formula	symmetry	case	functional	remark	result	measured
Ag2SrSiO3Se	P1, no. 1	-	DFT-r2SCAN	-	density 5.541 g/cm³; mean distance to the nearest neighbour 1.996 Å; lattice constant a 4.942 Å; lattice constant b 4.959 Å; lattice constant c 6.354 Å; mean distance from the O site to its first shell of neighbours 1.602 Å	-
27H-SiC	P3m1, no. 156	-0.5% uniaxial strain along [11-20]	EDIP (force field)	-	volume 10.3 Å³ per atom	unstrained SiC (R3m): volume = 10.35 Å³/atom (diffraction)
YbHOSe	P21/m, no. 11	-	HSE12s	doubtful	hole mass (harmonic mean over directions) 0.707 m_e	-
rock salt NbC	Fm-3m, no. 225	-	DFT-PBEsol	-	density of states within about 0.2 eV of the Fermi level 0.357 states/eV per atom; mean Fermi velocity 8.259 10⁵ m/s; shear modulus (Hill average) 215.6 GPa; Young's modulus (Hill average) 529.0 GPa; elastic constant C11 716.5 GPa; elastic constant C12 125.3 GPa	shear modulus = 200 GPa (cubic, 293 K), Young's modulus = 580 GPa, C11 = 620 GPa (rock salt, single crystal), C12 = 200 GPa (rock salt, single crystal)
Pt2Rh3Ir2	C2/m, no. 12	-	AM05	-	density of states within about 0.2 eV of the Fermi level 1.365 states/eV per atom	-
NiCo3Ta4	Amm2, no. 38	-	DFT-r2SCAN	-	formation energy -0.09 eV per atom	-
Bi2Sb2Se3Te3	Pm, no. 6	-	SG4	-	formation energy -0.01 eV per atom	-
WNb2HfO10	P4, no. 75	at 10 GPa	AM05	doubtful	hole mass (harmonic mean over directions) 0.575 m_e	-
CaAgAuSiTe3Se	P1	-	GW (G0W0@PBE)	-	computed band gap 1.86 eV	-
W4Nb5	P-3m1	-	PET-MAD-S 1.6 (machine-learned potential)	-	volume 17.2 Å³ per atom	-
Al3Co5	P3m1, no. 156	-	EAM (force field)	doubtful: it relaxed to a cell whose proportions differ from the given one's by over 8%; without LO-TO splitting	highest zone-center phonon frequency 320 cm⁻¹	-
Pt2VTi3Si3	P3m1, no. 156	-	MACE-MPA-0 (machine-learned potential)	-	elastic constant C44 13.83 GPa; Poisson's ratio (Hill average) 0.417; longitudinal speed of sound in a polycrystal 4.528 km/s; transverse speed of sound in a polycrystal 1.705 km/s; elastic Debye temperature 223.2 K	-
In4CoPd	P4/mmm, no. 123	-	DFT-HSE06	-	computed band gap 0.00 eV	-
MoBiN3	Ama2, no. 40	+2% uniaxial strain along [100], other dimensions held	DFT-r2SCAN	-	hole mass (harmonic mean over directions) 0.477 m_e; energy relative to the unstrained cell 4.791 meV/atom; uniaxial stress, positive in tension 5.182 GPa	-
AgNi3Al4	P-4m2, no. 115	-	SCAN	-	density of states within about 0.2 eV of the Fermi level 0.331 states/eV per atom	-
Nb2VTiS8	P-3m1, no. 164	-	rVV10	-	net magnetic moment 0.09 μB per atom	-
MnAl	Pm-3m	-	LDA (VWN)	-	net magnetic moment 0.90 μB per atom	-
TaZr3Sb2As2	P-6m2, no. 187	-	DFT-r2SCAN	-	density 8.100 g/cm³; mean distance to the nearest neighbour 2.719 Å; lattice constant a 3.924 Å; lattice constant c 26.08 Å; mean distance from the Ta site to its 6 nearest neighbours 2.732 Å	-
PbInAu4Ag2Mg4	P2/m, no. 10	-	DFT-PBEsol	-	volume 18.6 Å³ per atom	-
Sc3InO6	R3	on the lattice of Sc3VO6	DFT-HSE06	-	computed smallest direct gap 6.022 eV; median energy of the optical transitions 10.04 eV	-
UAgGa	P63/mmc	-	SevenNet-0 (machine-learned potential)	-	volume 19.8 Å³ per atom	-
CrAgBaTe3	P21/m, no. 11	spins ferromagnetic	DFT-PBEsol	-	bulk modulus 41 GPa	-
D022 NbPd3	I4/mmm	at 8 GPa	WC	-	computed band gap 0.00 eV	-
CsH2PO4	Fdd2, no. 43	-	DFT-HSE06	-	computed band gap 6.95 eV	-